Computed values

ordered Mg₂Si₀.₇₅Ge₀.₂₅ (Pm-3m, No. 221); PBE+D3 (remark: doubtful: it includes the strain energy of another functional's geometry); alloy formation enthalpy from the Fm-3m parent compounds Mg₂Ge and Mg₂Si 0.229 meV/atom
(11-20)-oriented ordered Cd₀.₅Hg₀.₅S₀.₅Se₀.₅ surface (P3m1, No. 156), film thickness 6.3 Å; DFT-HSE06; calculated band gap 2.4 eV
Lu₃ScS₄ (Pm-3m, No. 221); DFT-r2SCAN; cell volume per atom 19 Å3/atom
Ge2STe (Cm); DFT-PBEsol; unit-cell edge length a 7.090 Å; length of lattice vector b 3.975 Å; cell parameter along the c axis 6.800 Å
(100)-oriented FeTeSe surface (Pmn2₁, No. 31), film thickness 9.4 Å; MS2 (remark: doubtful); EA 4.9 eV
(110)-oriented rock-salt barium sulfide surface, film thickness 6.8 Å; DFT-HSE06; calculated direct gap Eg,dir 2.003 eV [experiment: bulk BaS (NaCl structure, Fm-3m): smallest direct gap 3.94 eV (2 K, at X)]
CrSiTe₃ (chromium silicon telluride) (R-3, No. 148); DFT (LDA); largest on-site spin moment 2.880 μB [experiment: ordered moment 2.86 μB (layered rhombohedral, single crystal, for Cr, 2 K, dc magnetization)]
NaAuO2 (C2/m); DFT-PBE; smallest interatomic separation 2.057 Å
SnPt₂S₂TeSe₃, atomically thin sheet; DFT (LDA); E_mix (reference: SnPt₂S₂Se₄ and SnPt₂S₂Te₄ sheets of the same type) 4.939 meV/atom
Cu6In3Al2GaO12 (P-31m); BLYP; average electron effective mass 0.45 m_e
(110)-oriented rutile hafnia surface, film thickness 13.8 Å; DFT-HSE06; EA 3.1 eV [experiment: HfO2 (phase not stated): electron affinity 2.5 eV]
InGaAl4N6 (Cm), neutral Al vacancy (site 2 of 4), 36-atom cell; DFT-PBEsol; avg. 1NN radial relaxation around the defect (+ outward, − inward) 0.221 Å; displacement d_max of the most displaced host atom 0.297 Å
ordered KTa₀.₅Nb₀.₅O₃ (Fm-3m, No. 225); HSE06@PBE; calculated band gap 3.6 eV [experiment: KTa0.5Nb0.5O3 (alloy): band gap 3.6 eV]
(100)-oriented SnSi₄CGe₄ surface (Imm2, No. 44), film thickness 5.7 Å; DFT-PBE; density of states within about 0.2 eV of the Fermi energy 0.333 states/eV per atom
ordered Sn₀.₁₂₅Si₀.₈₇₅C (Cm, No. 8), neutral V_Si (site 5 of 7), 32-atom cell, μi = μi(pure element); PET-OMAD-S+D3(BJ) (machine-learned potential); E_f 7.6 eV
(100)-oriented YRu₂Si₂ surface (I4/mmm, No. 139), film thickness 6.2 Å; rev-vdW-DF2 (remark: doubtful: the average over energy may be far from the value at the Fermi level itself, and can even change the other way); density of states within about 0.2 eV of the Fermi energy 0.685 states/eV per atom